Simulation summary

- Ti3ZnAl [Cmcm]: PET-OMat-S (machine-learned potential) formation energy per atom -0.3 eV atom⁻¹
- Ta3Pd2 [I4/mmm], Au_Pd center, x_Au = 25%: r²SCAN a-axis length 3.307 Å, unit-cell edge length c 15.46 Å, average distance from the dopant site to its 14 nearest neighbors 2.976 Å, change in average atomic volume 1.328 %
- In2Al2N3Sb [Pm], Si_N center (site 3 of 6), substituted fraction x = 1/12: HSE (remark: doubtful: it includes the strain energy of another functional's geometry) substitution energy 2.9 eV
- Nb4VC2N3 [Amm2]: GGA-PBEsol density of states within about 0.4 eV of the Fermi energy 0.499 states/eV per atom
- Mg2Au4CuSn [R-3m], V_Mg^0 center, 32-atom supercell, elemental reference states: r²SCAN formation energy 0.9 eV
- vanadium pentoxide [C2/m], 2D sheet, N = 2 layers: r²SCAN ionization potential 9.1 eV
- Ca2AuCuP2 [P-6m2]: SCAN+rVV10 density of states within about 0.4 eV of the Fermi energy 0.218 states/eV per atom
- (10-11)-oriented ScVO3 surface [R-3], film 8.5 angstroms in thickness: CHGNet 0.3.0 (machine-learned potential) surface energy 1.1 J/m^2
- K2HgCl4 [C2/m]: PET-OMAD-S (machine-learned potential) mean atomic volume 29 Å^3/atom; vs measured: K2HgCl4 (Pnma): volume 30.60 Å³/atom (diffraction)
- B2 VRu [Pm-3m], Pd_V center, x_Pd = 6.25%: r²SCAN a-axis length 2.993 Å, average distance from the dopant site to its 8 nearest neighbors 2.723 Å, change in average atomic volume 0.733 %
- ZrMnGe, (001)-oriented film, about 14 Å thick, orientation given in the ordered crystal's axes, with titanium in place of the outermost zirconium: HSEsol density of states within about 0.2 eV of the Fermi energy 0.318 states/eV per atom
- WTaAs3 [C2/m]: PET-OMat-S (machine-learned potential) lowest zone-center optical phonon frequency (negative if imaginary) 83.28 cm^-1
- WReS4 [Pmmn]: rVV10 lowest zone-center optical phonon frequency (negative if imaginary) 24.02 cm^-1
- YScIn2N4 [P4mm]: HSE CBM effective mass 0.34 m_0
- HfV2Ga4 [I4/mmm], (101) surface, 12.0 Å film: GGA-PBEsol density of states within about 0.2 eV of the Fermi energy 0.671 states/eV per atom
- (11-20)-oriented ordered In0.2Ga0.8P surface [R3m], film 5.9 angstroms in thickness: GGA-PBEsol surface energy 0.9 J/m^2
- NaBTiO4 [I-4], (100) surface, 12.3 Å film: r²SCAN surface energy 1.9 J/m^2
- Na3NbSe4 [I-43m], (001) surface, 11.0 Å film: AM05 ionization potential 5.7 eV
- (100)-oriented Cu5Ge surface [C2/m], film 7.6 angstroms in thickness: r2SCAN+SOC (remark: doubtful) density of states within about 0.2 eV of the Fermi energy 0.256 states/eV per atom
- Sc4Pt2AuAg [R-3m], V_Pt^0 center, 32-atom supercell: HSE density of states within about 0.4 eV of the Fermi energy 0.516 states/eV per atom
- MgPb2SSe2 [Imm2]: WC (remark: doubtful: it includes the strain energy of another functional's geometry) formation energy per atom -0.8 eV atom⁻¹
- Sr2MgIr4Ge3 [P-4m2], V_Ir^0 center (site 1 of 3), 30-atom supercell: r²SCAN density of states within about 0.4 eV of the Fermi energy 0.414 states/eV per atom
- Mo2RhCo [P4/mmm], Nb substituting for Mo, 1 in 16: GGA-PBEsol substitution energy -0.4 eV
- (11-20)-oriented Sc2SbS surface [R3m], film 7.4 angstroms in thickness: r²SCAN work function φ 3.9 eV
- AgSn2Bi [P2_1/m], In_Sn center, substituted fraction x = 1/12: HSE density of states within about 0.4 eV of the Fermi energy 0.407 states/eV per atom
- (110)-oriented NaCuC2 surface [P4/mmm], film 7.9 angstroms in thickness: HISS (remark: doubtful: it includes the strain energy of another functional's geometry) surface energy 0.2 J/m^2
- Tl2HSBr, (100)-oriented film, about 12 Å thick, orientation given in the ordered crystal's axes, with cesium in place of the outermost thallium: HSEsol calculated smallest direct gap 2.784 eV
- Y2Rh2Zn [Immm], (010) surface, 5.8 Å film: PET-OMat-S (machine-learned potential) surface energy 1.3 J/m^2
- Y2Cu2GeSn [P3m1]: r²SCAN density of states within about 0.2 eV of the Fermi energy 0.143 states/eV per atom
- (101)-oriented La2SbO2 surface [I4/mmm], film 3.8 angstroms in thickness: PET-MAD-S 1.6 (machine-learned potential) (remark: doubtful: the cells may differ in a second way, such as a distortion that only some of them made, so their differences needn't come from the stated change) surface energy 0.8 J/m^2
- (110)-oriented MgRhSb surface [F-43m], film 10.9 angstroms in thickness: HISS density of states within about 0.2 eV of the Fermi energy 0.541 states/eV per atom
- CoSn2 [I4/mcm]: GGA-PBEsol density of states within about 0.2 eV of the Fermi energy 0.493 states/eV per atom